DFT results

| Compound | Symmetry | System | Theory | Remark | Result | lab value |
|---|---|---|---|---|---|---|
| SrHoMn4O7 | Cmc2_1 | - | PBE+U | - | E_f -2.47 eV per atom | - |
| ZrSi2N4 | Pm | - | PBE0@PBE | - | theoretical energy gap 4.17 eV | - |
| Ti2PdZn | P4/mmm | - | vdW-DF | doubtful: it includes the strain energy of another functional's geometry | E_f -0.30 eV per atom | - |
| NaS2 | I-42d | - | PBE+D3(BJ) | - | average volume per atom 21.4 Å3/atom | volume = 22.62 Å³/atom (diffraction) |
| w-AlN | - | on the lattice of WN | MACE-MPA-0 (machine-learned potential) | without LO-TO splitting | maximum zone-center phonon frequency (no LO-TO splitting) 960 cm⁻¹ | AlN (F-43m): highest zone-centre phonon = 646 cm⁻¹ (film, infrared spectroscopic ellipsometry) |
| AuScPb2 | Fm-3m | - | DFT-LDA | - | density of states N(E) averaged over approximately EF ± 0.2 eV 0.819 states/eV per atom; mean carrier speed at the Fermi energy 4.980 10⁵ m/s | - |
| TiSiC2 | P3m1 | - | PET-MAD-S 1.6 (machine-learned potential) | - | min. optical phonon freq. at Γ (imag. as negative) 119.8 cm⁻¹ | - |
| Ga3AsSb2 | Imm2 | - | PBE+D3 | doubtful: the pseudopotential, basis or grid may have caused an error; without LO-TO splitting | maximum zone-center phonon frequency (no LO-TO splitting) 253 cm⁻¹ | - |
| Sn4S3Se3Te2 | P3m1 | - | optB88-vdW | doubtful: it includes the strain energy of another functional's geometry | E_f -0.06 eV per atom | - |
| Ni2InSb | Immm | - | WC | - | density of states N(E) averaged over approximately EF ± 0.2 eV 0.560 states/eV per atom; mean carrier speed at the Fermi energy 4.821 10⁵ m/s | - |
| CdZnAsI | R3m | -3% biaxial strain in the (0001) plane | DFT (r2SCAN) | - | theoretical energy gap 0.00 eV | - |
| GaAlBN3 | P3m1 | at 6 GPa | PW91 | - | theoretical lowest direct band-gap energy E_dir 3.704 eV | - |
| PbSnHfZrO6 | F-43m | - | DFT (PBEsol) | - | average volume per atom 14.0 Å3/atom | - |
| Li2SbVO6 | R-3 | - | vdW-DF-C09 | - | average volume per atom 9.9 Å3/atom | - |
| GaAlO3 | R3c | - | hybrid DFT (HSE06) | - | theoretical energy gap 5.45 eV | GaAlO3 (alloy, R-3c): band gap = 6.45 eV (film, XPS energy-loss onset) |
| MgO | Fm-3m | at 1.5 GPa | PBE+D3 | - | average electron effective mass 0.35 m₀ | - |
| diamond cubic Si | Fd-3m | - | optB86b-vdW | - | average volume per atom 20.3 Å3/atom | volume = 20.02 Å³/atom (diffraction) |
| K2ReCl3Br3 | R3m | +4.5% shear strain between [0001] and [1-100] | DFT (PBEsol) | - | highest spin moment of any atom 2.324 μB | - |
| Au2AgSb | P-6m2 | - | PET-OMat-S (machine-learned potential) | - | E_f 0.02 eV per atom | - |
| NaLiTaNbO6 | R3 | - | DFT (PBEsol) | - | average electron effective mass 1.02 m₀ | - |
| CeOSe | F-43m | - | AM05 | doubtful | average electron effective mass 3.86 m₀ | - |
| Ti2Nb3WN6 | P3m1 | - | SevenNet-l3i5 (machine-learned potential) | without LO-TO splitting | maximum zone-center phonon frequency (no LO-TO splitting) 607 cm⁻¹ | - |
| MgCdZn2O4 | P3m1 | +1% uniaxial strain along [11-20] | HSE06@PBE | - | theoretical energy gap 1.92 eV | - |
| MgCdSnGeO6 | R3 | -2% uniaxial strain along [1-100] | DFT (PBEsol) | - | directionally averaged hole effective mass (harmonic mean) 1.885 m₀; strain energy 3.404 meV/atom; axial stress under uniaxial loading (tensile positive) -4.938 GPa | - |
| CaZn2Sb2 | P-3m1 | +1.5% biaxial strain in the (0001) plane | PET-MAD-S 1.6 (machine-learned potential) | - | strain energy 3.616 meV/atom; mean in-plane normal stress in the tension-positive convention 1.492 GPa | - |
| MnFePdNi5 | P4/mmm | -2.25% biaxial strain in the (001) plane | PET-OMat-S (machine-learned potential) | - | average volume per atom 11.5 Å3/atom | - |
| ordered AlP0.5As0.5 | P3m1 | - | PBE+D4 | - | average volume per atom 21.5 Å3/atom | - |
| Ba2ZrRuO6 | Fm-3m | -3% biaxial strain in the (001) plane, other dimensions held | DFT (PBE) | - | net magnetic moment μ 0.20 μB per atom | - |
| Cr2PtO5 | Cmcm | - | PBE+U | - | net magnetic moment μ 0.00 μB per atom | - |
| ErBi2O4Cl | P4/mmm | - | DFT (PBEsol) | - | average volume per atom 16.2 Å3/atom | volume = 16.37 Å³/atom (diffraction) |
| MnFeNi6 | P4/mmm | at 5 GPa | WC | - | net magnetic moment μ 1.17 μB per atom | - |
| TaS2 | - | atomically thin sheet | DFT (PBEsol) | - | density of states N(E) averaged over approximately EF ± 0.2 eV 0.731 states/eV per atom; average in-plane Young's modulus Y2D 107.3 N/m | - |